DFT results

Crystal  Space group  System  Method  Remark  Mean atomic volume [Å³/atom]  experimental value
CSi5  C222  (010) plane strained biaxially by +1.5%  GFN1-xTB (tight binding)  -  18.1  -
ordered Zr0.75Ti0.25Sb  P3m1  -  GGA-PBEsol  -  23.3  -
W2CoIr  Pmma  (010) plane strained biaxially by -1.5%  PET-MAD-S 1.6 (machine-learned potential)  -  13.7  -
ZrPt6Ag  Amm2  -  r²SCAN  -  16.0  -
KBe2BO3F2  R-3c  -  GGA-PBEsol  -  11.8  volume = 11.77 Å³/atom (298 K, diffraction)
SrCaHf2O6  P4/mmm  -  r²SCAN  -  13.7  -
CsCN  Cc  at 0.5 GPa  rev-vdW-DF2  -  30.3  -
MgZnPb  P6_3/mmc  -  PET-OMat-S (machine-learned potential)  -  23.0  -
P  Pa-3  -  rev-vdW-DF2  -  32.7  P (Cmce): volume = 19.03 Å³/atom (293 K, diffraction)
CrAl  I4_1/amd  -  r²SCAN  doubtful  16.4  -
Ba2MnNbO6  Fm-3m  FM ordering  r²SCAN  -  13.3  -
AgAu5Sn4Sb4  P-1  at 2 GPa  PET-OMAD-S (machine-learned potential)  -  23.2  -
Ti3Si  Cmcm  -  HSE  -  15.3  -
Fr2PtH4  I4/mmm  -  GGA-PBEsol  -  24.3  -
Hf4C2GeZn  P-6m2  -  mBEEF  -  15.8  -
V6CrGe  Pm-3  -  GGA-PBEsol  -  12.7  -
LuCr2Ga2  I4/mmm  -  MACE-MPA-0 (machine-learned potential)  -  16.9  -
PdLi4  Immm  -  GGA-PBEsol  -  15.7  -
Ca2NiO4  I4/mmm  spins alternating (001) planes  r²SCAN  -  11.4  -
PtTa2Te6  P-1  -  r2SCAN+D3(BJ)  -  27.1  -
CaCu2TiS4  I222  at 3 GPa  PET-OMat-S (machine-learned potential)  -  18.7  -
UCoP2  P4/nmm  -  HSE  doubtful  16.2  -
RhPdNi2Ge2  P4mm  under uniaxial strain of +1.5% in the [100] direction  MACE-MPA-0 (machine-learned potential)  -  13.6  -
NaMnPO5  P-1  -  GGA-PBEsol  -  10.5  -
ordered AlAs0.75Sb0.25  R3m  -  GGA-PBEsol  -  24.5  -
FePtP6  C2/m  -  PET-OMat-S (machine-learned potential)  -  15.6  -
CoRhAl  P3m1  -  GGA-PBEsol  -  13.0  -
Pb2FeTaO6  P4/mmm  -  GGA-PBEsol  not the ground state; doubtful  12.5  -
CePtPO  P4/nmm  at 16 GPa  GGA-PBEsol  -  14.2  -
Ti2CuAl  P21/m  +2.4% uniaxial strain along [100]  PET-MAD-S 1.6 (machine-learned potential)  -  15.3  -
Pd5Ag2Sb  I4/mmm  -  r²SCAN  -  16.1  -
Nb2Co2GeTi  Pmc2_1  -  r²SCAN  -  14.5  -